| Formula | Space group | System | Method | Remark | Result | measured |
|---|---|---|---|---|---|---|
| ZnIn3AsTe4 | P1 | - | HISS | - | CBM effective mass 0.12 m_0 | - |
| MnGaGe | P4/nmm | - | GAM | - | N(E) within ~0.2 eV of EF 0.559 states/eV per atom; spin polarization near the Fermi level -25.61 %; highest spin moment of any atom 3.283 μ_B | ordered moment = 1.66 μB (Cu2Sb type, for Mn, M(I) site) |
| LaLiBi₂ | P4/nmm | on the lattice of LaPdBi2 | hybrid DFT (HSE06) | - | N(E) within ~0.2 eV of EF 0.237 states/eV per atom | - |
| IrRh₂Pt | I-4m2 | - | DFT (r2SCAN) | - | room-temperature resistivity 7.9 micro-ohm cm | - |
| BaBeSnO4 | Cm | - | DFT-PBEsol | - | heat of formation -2.28 eV/atom | - |
| VCoSi | P-62m | - | MACE-MPA-0 (machine-learned potential) | - | c44 144.8 GPa; ν (Hill average) 0.309; longitudinal wave speed cL in a polycrystal 7.024 km s⁻¹; vt (polycrystal) 3.691 km s⁻¹; Debye temperature from elastic constants 536.6 K | - |
| Ag₂Zn | I4/mmm | +1.2% biaxial strain in the (100) plane | DFT (r2SCAN) | without LO-TO splitting | highest Γ-point phonon frequency 164 cm^-1 | - |
| Sb₂Te₂O₇ | C2/m | - | DFT (LDA) | - | CBM effective mass 0.97 m_0 | - |
| RbCu₂VS₄ | Ama2 | - | hybrid DFT (HSE06) | - | calculated Eg^dir 2.271 eV | band gap = 1.45 eV (optical measurement) |
| SrMn₂Sb₂ | I4/mmm | at 0.5 GPa | MS-PBEl | - | highest spin moment of any atom 4.013 μ_B | - |
| Zr₂Ge₂TeSe | P4mm | - | MACE-MPA-0 (machine-learned potential) | doubtful: it relaxed to a cell whose proportions differ from the given one's by over 8% | maximum zone-centre phonon frequency ω_max of the modelled cell 223.2 cm^-1 | - |
| Cu₃MoN₄ | Pmn2₁ | - | DFT (r2SCAN) | - | min. optical phonon freq. at Γ (imag. as negative) 87.08 cm^-1 | - |
| BaCaTiSe₄ | P4/nbm | - | DFT-PBEsol | - | average volume per atom 33.4 A^3/atom | - |
| Ru₅GeSi₄ | P4/mmm | - | DFT-PBEsol | - | K0 270 GPa | - |
| Ba₂LaRuO₆ | R-3 | +1.5% biaxial strain in the (0001) plane | HISS | not the ground state; without LO-TO splitting | highest Γ-point phonon frequency 774 cm^-1 | - |
| Hf₄Al₂CF | P-3m1 | - | DFT-PBEsol | - | N(E) within ~0.2 eV of EF 0.431 states/eV per atom; G_Hill 67.07 GPa; isotropic Young's modulus in the Voigt–Reuss–Hill (VRH) scheme 170.1 GPa; c11 239.8 GPa; c12 64.53 GPa; c13 87.65 GPa | - |
| calcium trisulfide | Aea2 | - | DFT-PBEsol | - | min. optical phonon freq. at Γ (imag. as negative) -55.39 cm^-1 | - |
| Pb₃SnS₄ | P4/mmm | - | DFT (r2SCAN) | without LO-TO splitting | highest Γ-point phonon frequency 226 cm^-1 | - |
| Ba₂AgCu | P4/mmm | - | hybrid DFT (HSE06) | doubtful | ⟨vF⟩ 4.742 10⁵ m/s | - |
| WIr | P4/mmm | - | hybrid DFT (HSE06) | - | N(E) within ~0.2 eV of EF 0.298 states/eV per atom; ⟨vF⟩ 10.92 10⁵ m/s | - |
| SbPO5 | P4/nmm | - | DFT-PBEsol | - | c44 62.63 GPa; maximum zone-centre phonon frequency ω_max of the modelled cell 1131 cm^-1; ν (Hill average) 0.277; longitudinal wave speed cL in a polycrystal 7.710 km s⁻¹; vt (polycrystal) 4.281 km s⁻¹; Debye temperature from elastic constants 628.9 K | - |
| Mg₂SiGeSe₆ | R3 | - | DFT (LDA) | - | mixing enthalpy with respect to R-3 MgGeSe₃ and R-3 MgSiSe₃ 0.855 meV/atom | - |
| Cu₄Zn₂Si₂Se₅S₃ | P1 | - | hybrid DFT (HSE06) | - | average volume per atom 20.3 A^3/atom | - |
| SrZrPt₂ | P4/mmm | - | DFT-PBEsol | - | K0 98 GPa | - |
| MgZr₂Cu | P4mm | - | DFT-PBEsol | - | bulk resistivity × MFP, directional mean 14.67 10⁻¹⁶ Ω m²; ab-plane ρ × λ 13.50 10⁻¹⁶ Ω m²; bulk resistivity × MFP, c direction 17.76 10⁻¹⁶ Ω m²; ν (Hill average) 0.290; longitudinal wave speed cL in a polycrystal 4.686 km s⁻¹; vt (polycrystal) 2.550 km s⁻¹ | - |
| AcInTe₂ | P2₁/m | - | DFT-PBEsol | - | calculated Eg^dir 1.304 eV | - |
| Lu3H3I2ClBr3 | Cm | - | r2SCAN+D3(BJ) | without LO-TO splitting | highest Γ-point phonon frequency 1169 cm^-1 | - |
| Pb₅GeSn₄ | I-4m2 | at 4 GPa | OFR2 | - | N(E) within ~0.2 eV of EF 0.160 states/eV per atom | - |
| MgCd₄Se₅ | I-4m2 | - | hybrid DFT (HSE06) | - | calculated band gap 1.85 eV | - |
| SrAu₅ | P6/mmm | on the lattice of SrPt5 | DFT (r2SCAN) | doubtful | room-temperature resistivity 23.2 micro-ohm cm | - |
| CaPbHf2O6 | Imm2 | - | MS2 | - | directional harmonic mean hole mass ⟨1/mh*⟩⁻¹ 1.676 m_0 | - |
| SrSe3 | Pc | - | DFT (r2SCAN) | - | calculated band gap 0.82 eV | - |